Q: What does PBEsol give for Ba2TiZrO6 (P4/mmm) (under uniaxial strain of -1% in the [100] direction)?
A: The mean electron mass is 0.59 m_e.

Task: estimate the r2SCAN result for ZrS2 (Pa-3).
Answer: energy relative to the P42/nmc structure 35.38 meV/atom

Task: estimate the WC result for Nb2O5 (Cm).
Answer: volume 13 Å³/atom
In experiments on Nb2O5 (C2/c), the volume is 11.91 Å³/atom (diffraction).

Q: What does LDA give for Cd4TeS3 (P-43m)?
A: The volume is 26 Å³/atom.